Calculated properties

BiMoN3 [Pmc21] by DFT-HSE06 => theoretical lowest direct band-gap energy E_dir 1.692 eV
wolframite-type magnesium molybdate by HSEsol => theoretical lowest direct band-gap energy E_dir 3.913 eV; vs observed: MgMoO4 (C2/m): band gap 4.97 eV (single crystal, optical absorption edge)
BrF2K [P63/mmc] by DFT-HSE06 => theoretical lowest direct band-gap energy E_dir 4.335 eV
Al2SSe2 [Imm2], on the lattice of Ga2SSe2 by mBJ => theoretical lowest direct band-gap energy E_dir 3.195 eV
Ba4PbSe4Te [I4/m] by MS0 => theoretical lowest direct band-gap energy E_dir 1.875 eV
CdLi2Se2SiTe2 [C2] by DD-RSH-CAM => theoretical lowest direct band-gap energy E_dir 2.809 eV
Ba3SiSe5 [I4/mcm] by DFT-HSE06 => theoretical lowest direct band-gap energy E_dir 2.505 eV; vs observed: Ba3SiSe5 (orthorhombic, Pnma): band gap 2.58 eV
Zn4SiGeO8 [F-43m] by DD-r²SCANH => theoretical lowest direct band-gap energy E_dir 5.182 eV
In3Al2P3As2 [R3m], at 3 GPa by DFT-HSE06 => theoretical lowest direct band-gap energy E_dir 1.662 eV
MgCdZnO3 [P-3m1], -3% uniaxial strain along [0001] by PBEsol+U => theoretical lowest direct band-gap energy E_dir 1.352 eV
Sc5In3N8 [R-3m] by r²SCAN0 => theoretical lowest direct band-gap energy E_dir 4.020 eV
ordered Sn0.75Ge0.25S0.5Se1.5 [P3m1], -2.4% uniaxial strain along [1-100] by HSE06+D3(BJ) => theoretical lowest direct band-gap energy E_dir 1.081 eV
W4S3Se5 [P3m1], +2.4% biaxial strain in the (0001) plane by TASK (remark: doubtful: the gap is so narrow that the bands may be crossed or inverted) => theoretical lowest direct band-gap energy E_dir 0.391 eV
ordered In0.6Ga0.4As0.4P0.6 [R3m] by HISS => theoretical lowest direct band-gap energy E_dir 1.077 eV
ordered Ga0.875Al0.125N [P3m1] by DFT-HSE06 => theoretical lowest direct band-gap energy E_dir 3.403 eV
Cl7RbSc2 [Cmmm], +1.5% biaxial strain in the (001) plane by DFT-r2SCAN => theoretical lowest direct band-gap energy E_dir 2.863 eV